Task: estimate the DFT (PBEsol) result for FeCoPtNi [Pmmm, orthorhombic] ((001) plane strained biaxially by +0.5%).
Answer: magnetization M 1.39 μ_B/atom
When unstrained FeCoPtNi (alloy, Fm-3m) is measured, the saturation moment per atom is 1.452 μB (50 K, isothermal magnetization).

Task: estimate the ωB97X result for EuCuSF [P4/nmm, tetragonal] (+2% [001] uniaxial strain).
Answer: magnetization M 1.75 μ_B/atom

Task: estimate the r2SCAN meta-GGA result for ordered MgMnS$_{1.5}$Te$_{0.5}$ [R3m, rhombohedral] (lattice fixed to that of Mg$_{2}$Hg$_{2}$S$_{3}$Te).
Answer: magnetization M 1.25 μ_B/atom

Q: What does DFT (PBEsol) give for MnNiSe$_{2}$O$_{8}$ [P$\bar{3}$m1, trigonal] (remark: not the ground state)?
A: The magnetization M is 0.58 μ_B/atom.

Task: estimate the DFT-LDA result for Fe5Pt4Ni [Pmmm].
Answer: magnetization M 1.56 μ_B/atom

Q: What does PBEsol+SOC give for Np$_{3}$Tl [Pm$\bar{3}$m, cubic]?
A: The magnetization M is 2.58 μ_B/atom.

Q: What does r2SCAN meta-GGA give for MnCuCo4Sn2 [P4/mmm] (+1.5% biaxial strain in (001), no Poisson relaxation) (remark: doubtful: it relaxed to a cell whose proportions differ from the given one's by over 8%)?
A: The magnetization M is 1.01 μ_B/atom.

Q: What does HSE06+D3(BJ) give for HfVPt$_{2}$Se$_{8}$ [P2/m, monoclinic] (spins antiparallel between neighbouring (001) planes)?
A: The magnetization M is 0.00 μ_B/atom.

Q: What does r2SCAN meta-GGA give for RuPtCoAl$_{3}$ [P4mm, tetragonal] (biaxially strained by +3% in the (001) plane, cell otherwise fixed)?
A: The magnetization M is 0.09 μ_B/atom.

Q: What does DFT (PBEsol) give for NiCu [P3m1, trigonal] (2 GPa)?
A: The magnetization M is 0.20 μ_B/atom.

Q: What does DFT-LDA give for CoPt$_{2}$Ni$_{8}$ [C2/m, monoclinic] ((010) plane strained biaxially by +1%)?
A: The magnetization M is 0.64 μ_B/atom.

Q: What does rMS-RPBEl give for YFeB [P4/nmm, tetragonal]?
A: The magnetization M is 0.51 μ_B/atom.